r²SCAN+SOC gives a neutral zinc vacancy defect in CaZnSn (F-43m) (24-atom cell) a density of electronic states g(E) within roughly 0.4 eV on either side of the Fermi level of 0.250 states/eV per atom.
r²SCAN+rVV10 gives MoW3Cr9 (R3m) a formation enthalpy of 0.3 eV/atom.
HSE06 gives the ordered Li2S0.5Se0.5(101) surface (P4/mmm) (13.4 Å film) an EA of 1.0 eV.
r²SCAN+SOC predicts that the (110) surface of TaAuAg (P4/nmm) (6.0 Å film) (remark: doubtful: it includes the strain energy of another functional's geometry) has a specific surface energy of 1.8 J m⁻².
PBEsol gives Ti2Pd2InBi (I-42d) (remark: without LO-TO splitting) a highest optical phonon frequency at Γ of 232 cm-1.
r2SCAN predicts that a neutral fluorine vacancy defect (site 5 of 6) in CaTl2HgF6 (P1) (30-atom cell) has a net spin magnetization integrated over the cell of 1 μ_B and a highest spin moment of any atom of 0.250 μ_B.
r2SCAN predicts that the CoPtNi2(100) surface (I4/mmm) (3.6 Å film) has an E_vac − E_F of 5.0 eV.
r²SCAN+rVV10 predicts that a neutral oxygen vacancy defect (site 5 of 5) in Sc2Zn2O5 (R3m) (36-atom cell, from the pure elements) has a defect formation energy of 5.6 eV.
HISS gives Pt8In (I4/mmm) a density of electronic states g(E) within roughly 0.4 eV on either side of the Fermi level of 0.678 states/eV per atom.
HISS gives the (100) surface of Mg3ZnO4 (Imm2) (3.5 Å film) a computed smallest direct gap of 4.510 eV.
HISS predicts that CdTiTeO6 (P312) has a computed largest E_g near the Fermi energy of 4.592 eV and a computed HOMO-LUMO gap of 4.592 eV.
HISS predicts that the (11-20) surface of ThCd2 (P6/mmm) (10.0 Å film) (remark: doubtful: it includes the strain energy of another functional's geometry) has a specific surface energy of 1.0 J m⁻².
B3LYP predicts that Pb substituting for Zn (site 2 of 2) in ZnAs2 (P21/c) (1 in 8) has a computed largest E_g near the Fermi energy of 0.858 eV and a computed HOMO-LUMO gap of 0.858 eV. In the lab, undoped ZnAs2 (P21/c) shows a band gap of 0.9 eV (298 K).
r2SCAN predicts that hafnium substituting for barium (site 1 of 3) in hexagonal perovskite Ba5Ta4O15 (1 in 5) has a lattice parameter along the a axis of 5.761 Å, a lattice parameter c of 12.02 Å and a relative change in mean atomic volume of -0.319 %.
PBEsol gives Nb12BiSb3 (Fm-3) a cell volume per atom of 18 A^3/atom.
r²SCAN+D3(BJ) predicts that arsenic substituting for phosphorus in Y4PSe2S (P2/m) (1 in 4) has a substitution energy of 0.4 eV.
PET-OMat-S (machine-learned potential) predicts that the CaLaCo4Ge4(101) surface (P4/mmm) (14.8 Å film) has a specific surface energy of 1.3 J m⁻².
PBEsol gives a neutral aluminum vacancy defect (next to 1 Ag, 8 Al, 1 Cu and 2 W) in W2AgCuAl8 (P312) (36-atom cell) a density of electronic states g(E) within roughly 0.4 eV on either side of the Fermi level of 0.522 states/eV per atom.
PBEsol predicts that TmSb (Fm-3m) has a cell volume per atom of 29 A^3/atom. When it is measured, the volume is 29.65 Å³/atom (diffraction).
r²SCAN+rVV10 gives tellurium substituting for astatine (site 1 of 4) in CdAt3 (C2) (1 in 24) a net spin magnetization integrated over the cell of 1 μ_B and a highest spin moment of any atom of 0.493 μ_B.
HISS gives CaPS3 (R-3) a computed energy band gap of 4.4 eV.
r²SCAN+rVV10 gives ordered NbTe1.5Se1.5 (Pm) a density of electronic states g(E) within roughly 0.4 eV on either side of the Fermi level of 0.419 states/eV per atom.
HSE06 predicts that the Nb6Mo5Al(001) surface (Immm) (13.6 Å film) has an E_vac − E_F of 4.8 eV.
HSEsol predicts that La2SbSe (R-3m) has a computed energy band gap of 0.0 eV.